Computed values

We ran SevenNet-0 (machine-learned potential) on hexagonal Ti₆CuTeSe (P6̄) and found that its transverse sound velocity v_t of the polycrystalline aggregate is 2.143 km s⁻¹ and its Debye temperature derived from elastic moduli is 280.1 K.
We ran DFT (PBEsol) on cubic DyPd₂Pb (Fm3̄m) and found that its a-axis lattice constant is 6.784 Å, its calculated density is 12.39 g/cm3, its mean nearest-neighbor separation is 2.937 Å and its mean Pb–neighbor distance (8 nearest neighbors) is 2.937 Å. As measured, it has a = 6.76 Å (powder X-ray diffraction).
We ran DFT (PBEsol) on a (101̄1) slab of ilmenite-type ZnTiO₃ (R3̄) (16.7 Å thick) and found that its ionization energy is 6.74 eV.
We ran DFT (PBEsol) on a (001) slab of β-SrHN (11.1 Å thick) and found that its theoretical electronic band gap is 1.24 eV.
When a (110) slab of tetragonal Li₂BrI (I4̄2d) (4.3 Å thick) is calculated with DFT (PBEsol) (remark: doubtful: this method may have relaxed the cell to another structure than the given one), the ionization energy is 6.69 eV.
We ran DFT (PBEsol) on a (001) slab of monoclinic SrLa₂SnO₆ (P2₁/c) (9.0 Å thick) and found that its ionization energy is 5.09 eV.
When a (100) slab of orthorhombic ZnP₂ (Pna2₁) (13.8 Å thick) is calculated with HSE06 hybrid DFT, the theoretical electronic band gap is 2.17 eV. Experiment gives bulk ZnP2 (P41212) a band gap of 2.14 eV (300 K, indirect absorption edge).
When a neutral Pd vacancy in Ca2Pd3Ga (R-3m) (24-atom cell) is calculated with HISS, the DOS within ~0.4 eV of E_F is 0.332 states/eV per atom.
When VWO5 (P4/n) is calculated with r2SCAN meta-GGA, the strong-absorption onset (α = 10 μm⁻¹) is 2.698 eV, the reflectivity at 589 nm is 16.94 %, the 589 nm refractive index is 2.394, the extinction coefficient at 589 nm is 0.097, the 193 nm refractive index is 1.757 and the extinction coefficient at 193 nm is 1.544.
When orthorhombic RbI₃ (Pnma) is calculated with HSE06 hybrid DFT, the mean atomic volume is 47.7 Å³ per atom.
When monoclinic Bi₃AsSe₃ (P2₁/m) is calculated with r2SCAN+D4, the harmonic mean of the directional hole effective masses is 0.269 m_e.
When monoclinic Ta₂NbSbO₁₀ (Pm) is calculated with LAK (remark: doubtful: it includes the strain energy of another functional's geometry), the formation energy per atom is -2.58 eV/atom.
When infinite-layer SrCuO₂ is calculated with r2SCAN meta-GGA, the DOS within ~0.4 eV of E_F is 0.180 states/eV per atom.
When neutral H at an interstitial site (Hᵢ) in monoclinic Ba₂Bi₂S₅ (C2/m) (36-site supercell) is calculated with r2SCAN meta-GGA, the theoretical maximum gap around the Fermi energy is 1.667 eV and the theoretical E_gap (HOMO-LUMO) is 0.000 eV.
When monoclinic Ta₆Nb₂CN₃ (P2/m) is calculated with OFR2, the DOS within ~0.4 eV of E_F is 0.409 states/eV per atom.
We ran HSE06 hybrid DFT on SnAs (I4mm) (remark: doubtful: it includes the strain energy of another functional's geometry) and found that its formation energy per atom is -0.05 eV/atom.